Simulation summary

At the PBE level, neutral interstitial hydrogen in rutile IrO2 (calculated in a cell of 24 atoms) shows a D(E) averaged from about 0.4 eV below to about 0.4 eV above EF of 0.461 states/eV per atom.
At the PBE+D3(BJ) level, a sheet of VSSe (P3m1) (4 layers) (remark: doubtful) shows a work function of 4.9 eV.
At the PBE level, the monoclinic VMoGe4 (100) surface (No. 11) (12.6-Å-thick slab) shows a computed energy gap of 0.0 eV.
At the revPBE level, a sheet of TiPt2Te2Se4 (remark: doubtful: it includes the strain energy of another functional's geometry) shows an enthalpy of formation of -0.5 eV per atom.
According to PBE, monoclinic Pb5S4Se (No. 12) has a computed HOMO-LUMO energy gap ΔEHL of 0.117 eV.
At the PET-OMAD-S (machine-learned potential) level, tetragonal TaWMo (No. 107) shows an enthalpy of formation of -0.1 eV per atom.
At the PBE level, a neutral phosphorus-site vacancy (next to 3 Al and 1 Ga) in orthorhombic GaAl4P5 (No. 44) (supercell size: 30 atoms, reference: pure elements) shows an energy of formation of 4.0 eV.
According to MACE-MPA-0 (machine-learned potential), the (100) surface of BaSrHf2O6 (I-42m) (8.8 Å film) has a surface energy of 1.2 J m⁻².
According to PBEsol, a neutral silicon-site vacancy in tetragonal SiC (No. 139) (+2% biaxial strain in the (001) plane, 32-atom supercell) has a D(E) averaged from about 0.4 eV below to about 0.4 eV above EF of 0.249 states/eV per atom.
At the PBE0@PBE level, a thin (11-20)-oriented layer of KO3Br (~12 Å thick) shows a computed min. direct gap of 6.299 eV.
At the PBEsol level, neutral interstitial lithium in rhombohedral Cr3FeO6 (No. 146) (calculated in a cell of 40 atoms) shows a total spin moment per cell of 7 Bohr magnetons and a maximum local spin moment of 3.444 Bohr magnetons.
According to PBEsol, trigonal Te (No. 152) has a lattice parameter a of 4.297 Å, a c lattice constant of 5.949 Å, a crystallographic density Dx of 6.683 g cm⁻³, a mean NN distance of 2.903 Å and a shortest nearest-neighbor distance of 2.903 Å. In the lab, it shows a = 4.457, c = 5.929 Å (trigonal, 300 K) and a density of 6.24 g/cm³ (hexagonal-rhombohedral, metallic).
According to r2SCANh+D4, the α-CdSO4 (100) surface (6.5-Å-thick slab) has an electron affinity χ of 3.9 eV.
According to r2SCAN+D3(BJ), an ultrathin sheet of beta-GaSe (2L) has a valence band maximum below the vacuum level of 5.7 eV. As measured, GaSe (phase not stated) has an ionisation energy of 5.4 eV.
According to PBEsol, the rutile SnO2 (110) surface (No. 136) (6.7-Å-thick slab) has a valence band maximum below the vacuum level of 7.8 eV. Measurements on SnO2 (rutile, P42/mnm) find an ionisation energy of 8.5 eV.
At the PBEsol level, the monoclinic Y2Sc3N5 (100) surface (No. 12) (14.2-Å-thick slab) shows a computed energy gap of 0.3 eV.